DFT results

| Crystal | Space group | Case | Theory | Remark | Highest zone-center phonon [cm-1] | experiment |
|---|---|---|---|---|---|---|
| monoclinic MgP4 | P21/c | at p = 7.5 GPa | r2SCAN meta-GGA | without LO-TO splitting | 519 | - |
| trigonal Mg3S2Se4Sn3 | P-3m1 | - | PET-OMAD-S (machine-learned potential) | without LO-TO splitting | 311 | - |
| hexagonal NbSe2 | P63/mmc | - | HSE06+D3(BJ) | without LO-TO splitting | 340 | - |
| monoclinic Al2PSb | C2/m | - | PET-OMat-S (machine-learned potential) | without LO-TO splitting | 320 | - |
| 2H beta-CCuNS | - | -0.5% equibiaxial strain in (10-10) | DFT (PBEsol) | without LO-TO splitting | 2174 | unstrained CCuNS (3-layer polytype, R3m): highest zone-centre phonon 2173 cm⁻¹ (powder, Raman) |
| W3MoS4O4 | Pm | -1% uniaxial strain along [100] | rVV10 | without LO-TO splitting | 607 | - |
| monoclinic RhV | P2/m | +2% equibiaxial strain in (001) | PET-OMat-S (machine-learned potential) | without LO-TO splitting | 279 | - |
| monoclinic BaIn2Se3Te | C2 | ε_biax = -3% in the (100) plane, all other strains zero | DFT (PBEsol) | without LO-TO splitting | 231 | - |
| monoclinic OS5SrTa2 | Cm | uniaxial [001] strain of -1% | r2SCAN meta-GGA | without LO-TO splitting | 554 | - |
| fluorite CaF2 | - | uniaxial ε_[110] = +2%, ε_⊥ = 0 | DFT (PBEsol) | without LO-TO splitting | 315 | unstrained CaF2 (fluorite, Fm-3m): highest zone-centre phonon 323 cm⁻¹ (single crystal, 300 K, Raman spectroscopy) |
| trigonal CrGa2S4 | P-3m1 | +1.5% equibiaxial strain in (0001) | r²SCAN+rVV10 | without LO-TO splitting | 379 | - |
| TiAl3-type InPd3 | I4/mmm | - | HSE06 hybrid DFT | without LO-TO splitting | 200 | - |
| hexagonal NbNi2 | P6/mmm | with the lattice vectors of MoNi2 | DFT-LDA | without LO-TO splitting | 315 | - |
| Ti8Mo2NiPt | I4/mmm | - | DFT (PBEsol) | without LO-TO splitting | 290 | - |
| 2H-Te2V | - | - | DFT-LDA | without LO-TO splitting | 296 | - |
| rhombohedral Al4InN2P3 | R3m | +2% equibiaxial strain in (10-10) | r2SCAN meta-GGA | without LO-TO splitting | 700 | - |